| crystal | symmetry | system | method | result | experiment |
|---|---|---|---|---|---|
| LuGe2 | Cmcm | (010) surface | r2SCAN meta-GGA | surface energy 1.07 J/m2 | - |
| BaPb2Br6 | P-31m | - | G0W0 from r²SCAN | computed band gap by G0W0 5.16 eV | - |
| rhombohedral B2 Ba1 Hf1 O6 | R-3, rhombohedral | - | HSE06 hybrid DFT | volume 13.1 Å³/atom | B2 Ba1 Hf1 O6 (R3c): volume 13.00 Å³/atom (295 K, diffraction) |
| tetragonal Gd1 Na1 O2 | I4_1/amd, tetragonal | - | PBEsol ΔSCF, scaled to measurement | estimated energy of Ce³⁺'s lowest 4f-5d absorption 3.09 eV | - |
| CaFeSiO4 | Pnma | ion: Cu, by: interstitial, directions: 1 | r²SCAN+U (on a learned potential's structures, which DFT didn't relax again where its forces were small, with any size correction from that potential's own relaxations) | migration barrier for interstitial Cu along the easiest path 1.136 eV | - |
| monoclinic Ag2 Ga1 Te3 | Cc, monoclinic | - | r²SCAN, harmonic | lowest optical phonon at Γ (negative if imaginary) by r2SCAN 29 cm⁻¹; highest phonon at Γ without the LO shift by r2SCAN 204 cm⁻¹; lowest phonon among the waves that double the cell (negative if imaginary) by r2SCAN 23 cm⁻¹; most imaginary phonon (negative, or 0 if there is none) by r2SCAN 0 cm⁻¹; top of the phonon spectrum by r2SCAN 206 cm⁻¹; mean phonon frequency by r2SCAN 107 cm⁻¹ | - |
| antiperovskite La3AlC | - | - | r²SCAN+rVV10 | energy of formation -0.28 eV/atom | - |
| hexagonal ZnIn2S4 | P-3m1, trigonal | - | r²SCAN+rVV10 | shear modulus 16 GPa; Young's modulus 43 GPa | - |
| monoclinic Cu2 Se3 Zr1 | C2/m, monoclinic | - | r²SCAN+rVV10 | energy of formation -0.88 eV/atom | - |
| tetragonal Gd1 Ge2 Mn2(103) | I4/mmm, tetragonal | - | r2SCAN meta-GGA | adsorption energy of whole NH3 in r2SCAN -1.01 eV | - |
| CaAl2Se2S2 | Fddd | - | r2SCAN meta-GGA | bulk modulus 43 GPa | - |
| MnFeP2 | Pmc21 | (110) surface | r2SCAN meta-GGA | surface energy 1.33 J/m2 | - |